First-principles data

* Ge2SbAlTe5 (P3m1, No. 156), P3m1-type order, 40% pairs of dissimilar atoms: rev-vdW-DF2 volume 28.8 Å³/atom
* Ag3Cu3Sn2 (Pm, No. 6): SevenNet-0 (machine-learned potential) volume 17.0 Å³/atom
* Cu2InAlO5 (P63/mmc): MACE-MPA-0 (machine-learned potential) volume 11.6 Å³/atom
* SiWO5 (I4mm, No. 107), at 10 GPa: PET-OMat-S (machine-learned potential) volume 14.3 Å³/atom
* Ga2AlSb2As (P3m1, No. 156): GGA-PBE volume 27.9 Å³/atom
* α-Ge3N4, -2.4% equibiaxial strain in (0001): PET-OMAD-S (machine-learned potential) volume 12.1 Å³/atom
* hexagonal Pt2Si, uniaxial strain ε = +3% along [1-100]: GGA-PBEsol volume 14.4 Å³/atom; vs measured: unstrained Pt2Si (I4/mmm): volume 15.49 Å³/atom (diffraction)
* GaAlP2 (P3m1, No. 156), uniaxial strain ε = +1.5% along [11-20]: GFN1-xTB (tight binding) volume 22.1 Å³/atom